Calculations on SnZrSi (space group #15) with r²SCAN yield a G of 61 GPa and a Young's modulus of 154 GPa.

With r2SCAN+rVV10, we obtain for hafnia (HfO₂) (space group #137) a G of 74 GPa and a Young's modulus of 199 GPa. Experimentally, HfO2 (P21/c) has a shear modulus of 109.2 GPa (powder, sonic resonance at room temperature). Experimentally, HfO2 (monoclinic, P21/c) has a Young's modulus of 240 GPa (298 K).

Calculations on InCuGeS₄ (space group #82) with r²SCAN yield a G of 23 GPa and a Young's modulus of 58 GPa.

With r²SCAN, we obtain for HfCuKSe₃ (space group #63) a G of 24 GPa and a Young's modulus of 59 GPa.

Calculations on NaSi₂N₃ (space group #36) with r²SCAN yield a G of 125 GPa and a Young's modulus of 311 GPa.

Calculations on BiTi₃Te (space group #129) with r²SCAN yield a G of 19 GPa and a Young's modulus of 49 GPa.

With r²SCAN, we obtain for IrGeAs (space group #14) a G of 113 GPa and a Young's modulus of 276 GPa.

With r2SCAN+rVV10, we obtain for InPrTe₂ (space group #166) a G of 20 GPa and a Young's modulus of 50 GPa.

With r²SCAN, we obtain for Na₃GeTaSi₃O₁₂ (space group #206) a G of 87 GPa and a Young's modulus of 217 GPa.

Calculations on V₁₆Bi₃O₃₂ (space group #1) with r2SCAN+U yield a G of 64 GPa and a Young's modulus of 169 GPa.

With r²SCAN, we obtain for MoSc₂O₆ (space group #150) a G of 71 GPa and a Young's modulus of 186 GPa.

Calculations on CsCl-type HgLi with r²SCAN yield a G of 19 GPa and a Young's modulus of 48 GPa.

Calculations on AgMg2GaTe4 (space group I-42m) with r²SCAN yield a G of 15 GPa and a Young's modulus of 40 GPa.

With r²SCAN, we obtain for Pt₇ZrSr₂Ge₃ (space group #119) a G of 50 GPa and a Young's modulus of 133 GPa.

With r²SCAN, we obtain for Lu2Mo4O15 (space group P21/c) a G of 32 GPa and a Young's modulus of 79 GPa.

With r²SCAN, we obtain for pyrite-type silicon diphosphide (space group #205) a G of 89 GPa and a Young's modulus of 214 GPa.

With r2SCAN+rVV10, we obtain for InSb₂Se (space group #12) a G of 12 GPa and a Young's modulus of 29 GPa.

With r²SCAN, we obtain for silver thioarsenate (Ag₃AsS₄) (space group #31) a G of 12 GPa and a Young's modulus of 34 GPa.

Calculations on Lu3In5O12 (space group Ia-3d) with r²SCAN yield a G of 56 GPa and a Young's modulus of 150 GPa.

Calculations on HgAgSc₂ (space group #225) with r2SCAN+rVV10 yield a G of 33 GPa and a Young's modulus of 88 GPa.

Calculations on Rh₃Si₅ (space group #14) with r²SCAN yield a G of 99 GPa and a Young's modulus of 249 GPa.

Calculations on K2Ga(CO3)(PO4) (space group P21/m) with r²SCAN yield a G of 14 GPa and a Young's modulus of 38 GPa.

Calculations on AlNbIr₂ (space group #123) with r²SCAN yield a G of 142 GPa and a Young's modulus of 362 GPa.

Calculations on MnNi₂Si (space group #225) with r²SCAN yield a G of 40 GPa and a Young's modulus of 112 GPa.